Calculations on MgSbI2 in P-3m1 with rev-vdW-DF2 yield a magnetization M of 0.0 μ_B/atom.

With DFT (r2SCAN), we obtain for PaRuB2 in Pnma an rms Fermi velocity of 2.16 10⁵ m/s.

With hybrid DFT (HSE06), we obtain for Cs2(ClO4)Br in I-42m a theoretical smallest direct gap of 5.31 eV.

Calculations on SnBrCl in Pnma with r2SCAN+rVV10 yield a signed distance to the hull of all other phases (positive above) of 24 meV atom⁻¹.

With rev-vdW-DF2, we obtain for LiCuO in I4/mmm a magnetization M of 0.0 μ_B/atom.

Calculations on CdHf(CN2)3 in P-6c2 with DFT (r2SCAN) yield a low-frequency dielectric constant of 11.

With DFT (r2SCAN), we obtain for Li2MgIn2 in P4/mbm a V/N of 21 A^3/atom.

With DFT (r2SCAN), we obtain for Cs2AgAlAs2 in Ibam a V/N of 30 A^3/atom.

Calculations on CdIBr in P6_3mc with DFT (r2SCAN) yield an electronic part of the relative permittivity at the r²SCAN level of 4.35.

With r2SCAN+rVV10, we obtain for WO2I2 in Imm2 a theoretical bandgap of 0.2 eV.

Calculations on Mg2ZnBN3 in P-6m2 with an independent-particle absorption spectrum (r2SCAN+rVV10, shifted to HSE06's gap) yield a birefringence (λ = 589 nm) of 0.144, an index of refraction n for 589 nm light of 2.22 and a theoretical blueshift of the optical absorption onset from the electronic band gap of 0.03 eV.

With r2SCAN+rVV10, we obtain for LiTe in Cmcm a volumetric mass density of 4.26 g/cm3, a signed distance to the hull of all other phases (positive above) of 160 meV atom⁻¹, a cohesion energy of 2.79 eV/atom and a total DOS at the Fermi energy of 0.22 per eV per atom.

Calculations on WTcRh2 in P4/mmm with DFT (r2SCAN) yield a volumetric mass density of 14.21 g/cm3, a cohesion energy of 6.46 eV/atom and a total DOS at the Fermi energy of 0.61 per eV per atom.

Calculations on FeTeSe in Pmn21 with DFT (r2SCAN) (remark: without LO-TO splitting) yield a highest optical phonon frequency at Γ of 287 1/cm.

Calculations on In4S5 in Pm (element: In) with PET-OMAD, harmonic, on a structure that the potential relaxed and DFT didn't yield a lowest zone-center optical phonon frequency (MLIP, imaginary shown as negative) of 43 1/cm, a highest zone-centre mode wavenumber from an ML force field neglecting LO/TO splitting of 353 1/cm, a lowest phonon frequency at cell-doubling wavevectors from a machine-learning potential (negative if imaginary) of -10 1/cm, a most negative phonon frequency (MLIP, 0 if no imaginary modes) of -10 1/cm and a MLIP maximum phonon frequency of 363 1/cm.

Calculations on KAlS2 in Pna2_1 with DFT (r2SCAN) yield an electronic part of the relative permittivity at the r²SCAN level of 3.66.

Calculations on Ge3Se2Br2 in P2_1 (start: r²SCAN) with G0W0 from r2SCAN yield a minimum direct band gap Eg (G0W0 on r2SCAN) of 1.63 eV and an Eg,dir − Eg (G0W0 on r2SCAN) of 0.00 eV.

Calculations on Na5CuO2Te in P4/mmm with DFT (PBEsol) yield a magnetization M of 0.0 μ_B/atom.

Calculations on KCuAu2S2 in P2/c with hybrid DFT (HSE06) yield a theoretical smallest direct gap of 2.44 eV.

Calculations on Hf2InB2 in P-6m2 with r2SCAN+rVV10 yield a magnetization M of 0.0 μ_B/atom.

Calculations on Li2Se in Pnma with r2SCAN+D4 yield a V/N of 17 A^3/atom. In the lab, Li2Se (Fm-3m) shows a volume of 18.05 Å³/atom (diffraction).

Calculations on LiLaPd2 in Fm-3m with DFT (PBEsol) yield a volumetric mass density of 7.55 g/cm3 and a total DOS at the Fermi energy of 0.42 per eV per atom.

With anisotropic Eliashberg theory in r2SCAN, we obtain for Tl5Se4 in P-3m1 an anisotropic Eliashberg Tc (r2SCAN) of 0.8 K.

With PBEsol with the coupling to phonons, we obtain for Nb3TcCo2 in Fmm2 a linear specific heat coefficient of 25.87 mJ/(mol K²).